18H-carborundum was studied in DFT (r2SCAN), where its refractive indices for light polarised (across c) equals 2.561 and its refractive indices for light polarised (along c) equals 2.607. Experimentally, SiC (4-layer polytype, P63mc) has a refractive index of 2.561 (in the basal plane, 300 K, Cauchy fit). Experimentally, SiC (moissanite, P63mc) has a refractive index of 2.654 (single crystal, at 755 nm, along c).
CuSb2Zn (Amm2) was studied in DFT (r2SCAN), where its daylight through a 10 nm film equals 29 %.
Within r2SCAN+rVV10 with HSE06 band edges, a monoclinic Bi2Se3O10(110)/orthorhombic LaOS(110) stack (remark: this method missed its lab check) is found to have a conduction offset (film less substrate) of -1.34 eV.
Within DFT (r2SCAN), MgCuAgAu (P4/nmm) is found to have a field gradient Vzz (Au) of -10.2 ×10²¹ V/m² and a field gradient's asymmetry (Au) of 0.00.
Within DFT (r2SCAN), 197Au Mössbauer spectroscopy of AlAuBaSn2 (I4mm) is found to have a quadrupole splitting (Au) of -1.09 mm/s, a field gradient Vzz (Au) of -10.2 ×10²¹ V/m² and a field gradient's asymmetry (Au) of 0.00.
Within PBE0, Mo (Im-3m) is found to have a net moment of 0.0 μB/atom.
Within r2SCAN+SOC, AlFe8Zr3 (R3m) is found to have a magnetic anisotropy constant of -0.11 MJ/m³ and a magnetic anisotropy energy of -0.014 meV per magnetic atom.
Ba3(AsO4)2 (tribarium diarsenate) (R-3m) was studied in DFT (r2SCAN), where its thermal expansion at 300 K (a) equals 19.1 ppm/K, its thermal expansion at 300 K (b) equals 19.1 ppm/K and its thermal expansion at 300 K (c) equals 7.3 ppm/K.